Computed values

Within rev-vdW-DF2, phosphorus replacing carbon (P_C) (next to 4 Si) in trigonal WSiC₂ (space group P3m1) (1 in 16) is found to have a density of electronic states g(E) within roughly 0.4 eV on either side of the Fermi level of 0.313 states/eV per atom.
xenotime-type ScAsO₄ was studied in GGA-PBE, where its theoretical energy gap equals 3.52 eV.
Within GLLB-SC, an atomically thin sheet of PtSTe is found to have an electron effective mass m* of 0.96 m_0.
C14 TaCo₂(101̄0) surface (space group P6₃/mmc) (4.1 Å film) was studied in EAM (force field), where its surface energy equals 2.33 J/m².
trigonal SnC(112̄0) surface (space group P3m1) (3.5 Å film) was studied in PET-OMat-S (machine-learned potential), where its surface energy equals 0.69 J/m².
2H-Si(0001) surface (9.5 Å film, hydrogen-capped) was studied in GGA-PBEsol, where its IP equals 4.58 eV.
A sheet of MoReS4 (space group C2/m) (2 layers) was studied in r2SCAN+rVV10, where its density of electronic states g(E) within roughly 0.2 eV on either side of the Fermi level equals 0.477 states/eV per atom.
Within EAM (force field), monoclinic FeNi₂ (space group P2/m) is found to have a bulk elastic modulus of 281 GPa.
Within rev-vdW-DF2, tantalum replacing tungsten (Ta_W) in hexagonal WMoTe₄ (space group P6̄m2) (1 in 4) is found to have an a of 3.557 Å, a c lattice constant of 13.95 Å, an avg. dopant–NN distance (6 neighbors) of 2.773 Å and a change in cell volume per atom of 0.231 %.
AgAuPb8 (space group C222) was studied in GGA-PBEsol, where its mean separation ⟨d⟩ between silver and its 8 closest neighbors equals 2.975 Å.
The (010) surface of Li3Al2GaO6 (space group C2/m) (12.8 Å film) was studied in HSE06@PBE, where its IP equals 7.29 eV.
Within GGA-PBE, hexagonal Cd₄Te₃Se (space group P6₃mc) is found to have a theoretical energy gap of 0.68 eV.
Within PBE+D3(BJ), BiSbS3 (space group C2/m) (remark: doubtful: the gap is so narrow that the bands may be inverted) is found to have a m_h* (harmonic average over directions) of 0.289 m_0.
Within LAK, monoclinic HfTiTa₂Si₈ (space group Cm) (remark: doubtful: it includes the strain energy of another functional's geometry) is found to have a mixing energy relative to TiTaSi₄ and HfTaSi₄ in the C2/m structure of 1.707 meV atom⁻¹.
Within GGA-PBE, L12 Ni₃Si(111) surface (6.1 Å film) is found to have a workfunction of 4.92 eV.
tetragonal MgZnO₂(110) surface (space group P4/mmm) (6.4 Å film) was studied in PBE0@PBE, where its conduction band minimum below the vacuum level equals 2.81 eV.
Within GGA-PBEsol, the (100) surface of HfTiCSi (space group Pmn21) (7.6 Å film) is found to have a density of electronic states g(E) within roughly 0.2 eV on either side of the Fermi level of 0.443 states/eV per atom.
Within WC, cubic YCuZn₂ (space group Fm3̄m) is found to have a density of electronic states g(E) within roughly 0.4 eV on either side of the Fermi level of 0.391 states/eV per atom.
rhombohedral Si₂CGe (space group R3m) was studied in GGA-PBE, where its density of electronic states g(E) within roughly 0.2 eV on either side of the Fermi level equals 0.226 states/eV per atom and its average electron speed at the Fermi level equals 6.975 10⁵ m/s.
dhcp Co(0001) surface (13.9 Å film) was studied in GGA-PBEsol, where its workfunction equals 5.13 eV. As measured, Co (hcp, P63/mmc) has a work function of 5.1 eV ((0001) face, 300 K, photoemission).
Within GGA-PBE, arsenic replacing lead (As_Pb) (next to 1 C) in a sheet of Pb₃Si₂C₃ (16.7% As) (remark: doubtful) is found to have a workfunction of 3.92 eV.
Within HSE06@PBE, rhombohedral InAlPAs(112̄0) surface (space group R3m) (4.1 Å film) is found to have a theoretical energy gap of 2.58 eV.
Within HSE, orthorhombic Bi₂Se₃(100) surface (space group Pnma) (11.6 Å film) is found to have a theoretical lowest direct band-gap energy E_dir of 1.572 eV. Measurements on bulk Bi2Se3 (tetradymite, R-3m) find a band gap of 0.27 eV (298 K).
Nitrogen replacing oxygen (N_O) (site 1 of 4) in tetragonal Sr₃Ti₂SnO₉ (space group P4/mmm) (1 in 18) was studied in GGA-PBE, where its substitution energy E_sub equals 5.13 eV.
trigonal FeMo₂(112̄0) surface (space group P3̄m1) (4.3 Å film) was studied in PW91 (remark: doubtful: it includes the strain energy of another functional's geometry), where its surface energy equals 2.65 J/m².
Within r2SCAN+D3(BJ), an atomically thin sheet of orthorhombic Sn₃ZnO₄ (space group Pmm2) (2 layers) (remark: doubtful) is found to have a conduction band minimum below the vacuum level of 3.61 eV.
Fe3Cu (space group Pm-3m) was studied in r²SCAN (remark: doubtful: it includes the strain energy of another functional's geometry), where its alloy formation energy referenced to the Fm3̄m phases of iron and copper equals -396.1 meV atom⁻¹.
Within GGA-PBEsol, the (111) surface of L12 Au3Ag (space group Pm-3m) (7.0 Å film) is found to have a workfunction of 5.15 eV.
Within GGA-PBE, monoclinic IrCo₆(100) surface (space group C2/m) (8.2 Å film) is found to have a density of electronic states g(E) within roughly 0.2 eV on either side of the Fermi level of 1.064 states/eV per atom, a spin polarization near the Fermi level of -60.03 % and a maximum local spin moment of 1.824 Bohr magnetons.
Within SevenNet-0 (machine-learned potential), monoclinic Cd₆ZnHg₃Se₂Te₈ (space group C2) is found to have a G_Hill of 10.32 GPa, a Hill Young's modulus E_H of 28.27 GPa, a highest Γ-point phonon frequency of the simulation cell of 159.5 cm-1, a mixing energy relative to Cd₃Hg₂SeTe₄ and Cd₃Zn₂SeTe₄ in the I4̄m2 structure of 0.489 meV atom⁻¹, a polycrystalline Poisson's ratio ν (Hill average) of 0.370 and a longitudinal wave velocity of the polycrystalline aggregate of 2.869 km s⁻¹.
Within rev-vdW-DF2, an atomically thin sheet of orthorhombic GeSe (1 layer) (remark: doubtful) is found to have a cleavage energy of 0.46 J/m².
Within optB88-vdW, an atomically thin sheet of rhombohedral GeSb₂Te₄ (space group R3m) (1 layer) (remark: doubtful) is found to have an IP of 4.78 eV.